DFT results

DFT (PBEsol) run on cubic Ba2O6SnTi (space group Fm-3m, no. 225), gallium atom occupying a tin lattice site, substitution level 1/4 finished: substitutional energy = 1.44 eV
PBE+D3(BJ) run on HfZrTaSe6 (space group Cm), sheet, 2 layers finished: DOS within ~0.2 eV of E_F = 0.322 states/eV per atom
MACE-MPA-0 (machine-learned potential) run on hexagonal B2Mn (space group P6/mmm, no. 191), cobalt atom occupying a manganese lattice site, substitution level 1/8 finished: substitutional energy = 0.92 eV
DFT (PBE) run on hcp Pd, (10-10) surface plane, 14.4 Å slab finished: surface energy = 1.33 J m-2 [experiment: Pd (fcc, Fm-3m): mean surface energy 2.1 J/m²]
DFT (PBEsol) run on trigonal Ag2F (space group P-3m1, no. 164), (10-10) surface plane, 12.5 Å slab finished: DOS within ~0.2 eV of E_F = 0.110 states/eV per atom
r2SCAN+SOC run on HfPdBi (space group I4mm), (110) surface, 14.3 Å film finished: calculated E_gap = 0.00 eV
r2SCAN+D3(BJ)-ATM run on NbSe2 (space group P63/mmc), sheet, 2 layers finished: DOS within ~0.2 eV of E_F = 0.885 states/eV per atom
DFT (PBE) run on L10 NiZn finished: V/N = 12.0 Å3/atom [experiment: volume 12.19 Å³/atom (diffraction)]
r2SCAN+rVV10 run on hexagonal Co3Si (space group P63/mmc, no. 194), (0001) surface plane, 5.9 Å slab finished: DOS within ~0.2 eV of E_F = 1.310 states/eV per atom
DFT-LDA run on Hf2TiSnS8 (space group Cm), sheet, 2 layers finished: reciprocal of the direction-averaged inverse hole effective mass = 0.344 m₀
DFT (PBE) run on Ti8C3N (space group C222) (remark: doubtful: it includes the strain energy of another functional's geometry) finished: ΔH_f = -0.81 eV atom⁻¹
DFT (PBEsol) run on orthorhombic Co2Fe3Ti (space group Cmmm, no. 65), (100) surface plane, 8.0 Å slab (remark: doubtful) finished: total magnetic moment per atom = 1.60 μ_B/atom
DFT (PBE) run on ferroelectric orthorhombic HfO2, (100) surface plane, 7.9 Å slab finished: electron affinity (EA) = 2.88 eV [experiment: HfO2 (phase not stated): electron affinity 2.7 eV]
TPSS run on cubic Cr4MnO8V (space group F-43m, no. 216) (remark: not the ground state; doubtful: it includes the strain energy of another functional's geometry) finished: energy of mixing ΔE_mix (reference states: Cr2VO4 and Cr2MnO4, both in space group Fd-3m) = 135.2 meV/atom
PET-MAD-S 1.6 (machine-learned potential) run on GaAlO3 (space group R3c), Ge substituting for Al, 1 in 8 finished: substitutional energy = 4.84 eV
DFT-LDA run on rhombohedral AsBiGa2 (space group R3m, no. 160), (11-20) surface plane, 8.4 Å slab finished: electron affinity (EA) = 4.10 eV